Crystal & Symmetry & System & measured & Method & Remark & Result \\
\hline
Sr$_3$GaNbO$_7$ & I4mm & - & - & MACE-MPA-0 (machine-learned potential) & - & formation energy -2.8 eV/atom \\
GeSiN$_2$O & Cm & - & - & GGA-PBE & - & lowest optical phonon at the zone centre (negative if imaginary) 203.1 cm⁻¹ \\
h-boron nitride & P6$_3$/mmc & -2.4% uniaxial strain along [1-100], other dimensions held & unstrained BN (hexagonal, AA' stacking, P63/mmc): highest zone-centre phonon = 1366 cm⁻¹ (Raman spectroscopy) & rev-vdW-DF2 & without LO-TO splitting & highest zone-center phonon frequency 1426 cm-1 \\
RhPtCu$_6$ & P$\bar{6}$m2 & - & - & GGA-PBEsol & - & formation energy 0.0 eV/atom \\
HfMoS4 & P-6m2 & - & - & PBE+D3(BJ) & - & volume 19 Å³/atom \\
CaF2-type nickel disilicide & - & at 4 GPa & NiSi2 (Fm-3m) at ambient pressure: volume = 13.17 Å³/atom (diffraction) & GGA-PBE & - & volume 13 Å³/atom \\
PbSnTi$_2$O$_6$ & P4/mmm & - & - & revPBE & - & formation energy -2.3 eV/atom \\
Ga$_2$B$_2$N$_3$As & Pmm2 & - & - & LDA & - & volume 14 Å³/atom \\